Within SCAN, RhTa in No. 11 (remark: doubtful: it includes the strain energy of another functional's geometry) is found to have an energy relative to the Pmma structure of -12.91 meV/atom.
GeH3Cl in Cmc21 was studied in r2SCAN+D3(BJ), where its volume equals 16 Å³/atom.
Zn2CuBa in No. 166 was studied in GGA-PBEsol, where its volume equals 23 Å³/atom.
Co6BGe2 in No. 189 was studied in GGA-PBEsol, where its net magnetic moment equals 0.6 μB/atom.
C4H6 in No. 12 was studied in OFR2, where its theoretical smallest direct gap equals 5.066 eV.
FeHf2Si in No. 38 was studied in PBEsol+DMFT, where its largest lasting moment of a d shell in the paramagnet equals 0.345 μB, its largest instantaneous moment of a d shell equals 1.795 μB and its mass enhancement of the quasiparticles equals 1.303.
NiCo5Fe2 in No. 139 was studied in r²SCAN, where its formation energy equals -0.1 eV/atom.
Within HSE, MnRbCs2O4 in No. 44 (↑↑↓ spin order) (remark: doubtful: the run may have ended in a false, metastable or unconverged electronic or spin state) is found to have a largest spin moment on one atom of 1.795 μB and an energy relative to the parallel start of 0.081 meV per Mn atom.
Mn3BeTe4 in No. 115 (+0.75% uniaxial strain parallel to [110]) was studied in r²SCAN, where its net magnetic moment equals 0.0 μB/atom.
alpha-ThSi2-type LaSi2 in I41/amd was studied in PET-OMat-S (machine-learned potential), where its volume equals 22 Å³/atom.
Within MACE-MPA-0 (machine-learned potential), CO2 in No. 122 is found to have a shear modulus (Hill average) of 120.8 GPa, a Young's modulus (Hill average) of 277.4 GPa, an elastic constant C11 of 269.1 GPa, an elastic constant C12 of -23.42 GPa, an elastic constant C13 of 117.8 GPa and an elastic constant C33 of 295.1 GPa. Experimentally, CO2 (solid, Pa-3) has a Young's modulus of 13.12 GPa (80 K).
Within HSE, SbInF6 in R-3 (-1.5% biaxial strain in the (0001) plane) (remark: doubtful: it relaxed to a cell whose proportions differ from the given one's by over 8%) is found to have a volume of 18 Å³/atom.
Within HSE, Ti2Sb2TeSe in No. 44 is found to have a density of states within about 0.2 eV of the Fermi level of 0.138 states/eV per atom.
ErSb2O4Cl in No. 123 was studied in MACE-MPA-0 (machine-learned potential) (remark: without LO-TO splitting), where its highest zone-center phonon frequency equals 536 cm-1.
UAsSe in No. 129 was studied in rVV10, where its volume equals 23 Å³/atom. As measured, it has a volume of 22.11 Å³/atom (diffraction).
Within GGA-PBEsol, Co2W in No. 227 (ferromagnetic order) is found to have a net magnetic moment of 0.1 μB/atom.
MoPbF6 in No. 149 was studied in PET-OMat-S (machine-learned potential), where its volume equals 18 Å³/atom.
CuAg7 in No. 225 was studied in HSE (remark: doubtful: it includes the strain energy of another functional's geometry), where its formation energy equals 0.0 eV/atom.
Within r²SCAN, B7N3Sb2As2 in No. 1 is found to have a density of 5.461 g/cm³, a mean distance to the nearest neighbour of 1.791 Å, a lattice constant a of 5.418 Å, a lattice constant b of 5.468 Å, a lattice constant c of 5.481 Å and a mean distance from the B site to its first shell of neighbours of 1.803 Å.
A 2D sheet of MgSnSSe (both in-plane lattice constants changed by +0.75%) was studied in r²SCAN (remark: doubtful), where its ionization energy equals 6.0 eV.
Sn3Co2 in No. 167 was studied in PET-OMat-S (machine-learned potential), where its lowest optical phonon at the zone centre (negative if imaginary) equals 37.18 cm⁻¹.
Within r²SCAN, Ni6PdMn in No. 187 is found to have a density of states within about 0.2 eV of the Fermi level of 1.035 states/eV per atom, a spin polarisation near the Fermi level of -70.80 % and a largest spin moment on one atom of 3.747 μB.
HgMg4S5 in No. 166 was studied in HSE, where its theoretical band gap equals 1.8 eV.
Within vdW-DF2, VSn2 in P6422 (on the lattice of NbSn2) is found to have a net magnetic moment of 0.2 μB/atom.